First-principles data

compound  symmetry  system  theory  result  observed
ordered In<sub>0.6</sub>Ga<sub>0.4</sub>  I4/mmm  -  DFT (PBE)  a-axis length 3.310 Å; c lattice constant 21.74 Å  -
Al3NO3  R-3m  -  DFT (PBEsol)  a-axis length 5.629 Å; c lattice constant 14.00 Å  -
Sn4S7Se  Pm  As substituting for S (site 7 of 7), 1 in 14  PBE+D3(BJ)  a-axis length 6.393 Å; b 3.691 Å; c lattice constant 11.69 Å; ⟨d<sub>NN</sub>⟩ (dopant site, 3-fold coordination) 2.741 Å; lattice volume change on a per-atom basis -0.074 %  -
AgCsO  I4/mmm  -  DFT (PBE)  a-axis length 10.42 Å; c lattice constant 6.298 Å  a = 10.243, c = 6.168 Å (diffraction)
tantalum disulfide  R-3m  substitutional phosphorus impurity at the sulfur site (P<sub>S</sub>) (site 1 of 2), on 1 of 16 sublattice sites  PBE+D3(BJ)  a-axis length 3.337 Å; c lattice constant 35.11 Å; ⟨d<sub>NN</sub>⟩ (dopant site, 3-fold coordination) 2.463 Å; lattice volume change on a per-atom basis -0.168 %  -
AlGaP2  P-4m2  -  DFT (PBE)  a-axis length 3.892 Å; c lattice constant 16.52 Å  -
TaNb2CN2  Imm2  Hf substituting for Nb (site 2 of 2), under +1.5% of biaxial strain in the (001) plane (on the ordered crystal's own axes), 25% Hf  DFT (PBEsol)  a-axis length 3.148 Å; b 4.445 Å; c lattice constant 9.367 Å; ⟨d<sub>NN</sub>⟩ (dopant site, 6-fold coordination) 2.229 Å; lattice volume change on a per-atom basis 0.301 %  -
AuCoCu<sub>2</sub>Sn<sub>4</sub>  P3m1  substitutional indium impurity at the tin site (In<sub>Sn</sub>) (next to 3 Co and 3 Cu), In doping level: 25%  DFT (PBE)  a-axis length 4.148 Å; c lattice constant 10.59 Å; ⟨d<sub>NN</sub>⟩ (dopant site, 6-fold coordination) 2.711 Å  -
S<sub>2</sub>SeZr  -  substitutional tantalum impurity at the zirconium site (Ta<sub>Zr</sub>) (next to 4 S and 4 Se) in a sheet, on 1 of 8 sublattice sites  DFT (r2SCAN)  a-axis length 3.664 Å; b 5.215 Å; thickness t measured between outermost atomic centres 6.166 Å; ⟨d<sub>NN</sub>⟩ (dopant site, 8-fold coordination) 2.630 Å; ΔA<sub>atom</sub>/A<sub>atom</sub> -2.383 %  -
LiP<sub>5</sub>  Pna2<sub>1</sub>  substitutional silicon impurity at the phosphorus site (Si<sub>P</sub>) (site 5 of 5), on 1 of 20 sublattice sites  DFT (PBE)  a-axis length 10.57 Å; b 6.717 Å; c lattice constant 6.617 Å; ⟨d<sub>NN</sub>⟩ (dopant site, 2-fold coordination) 2.322 Å; lattice volume change on a per-atom basis 0.562 %  -
Ga5P4As  Cm  Mg substituting for Ga (site 2 of 5), 1 in 15  DFT (PBEsol)  a-axis length 12.93 Å; b 3.876 Å; c lattice constant 9.528 Å; ⟨d<sub>NN</sub>⟩ (dopant site, 4-fold coordination) 2.480 Å; lattice volume change on a per-atom basis 1.138 %  -
novgorodovaite (CaCH<sub>2</sub>O<sub>3</sub>Cl)  -  substitutional tellurium impurity at the chlorine site (Te<sub>Cl</sub>), on 1 of 4 sublattice sites  DFT (r2SCAN)  a-axis length 9.960 Å; b 7.328 Å; c lattice constant 6.952 Å; ⟨d<sub>NN</sub>⟩ (dopant site, 2-fold coordination) 2.334 Å; lattice volume change on a per-atom basis 4.038 %  -